Simulation summary

crystal	symmetry	method	remark	highest zone-center phonon [cm⁻¹]	lab value
AlB3PAs3	Pm	PET-OMat-S (machine-learned potential)	without LO-TO splitting	662	-
Li3PO4	I-42m	DFT-PBEsol	without LO-TO splitting	988	Li3PO4 (Pnma): highest zone-centre phonon 1153 cm⁻¹ (powder, infrared absorption)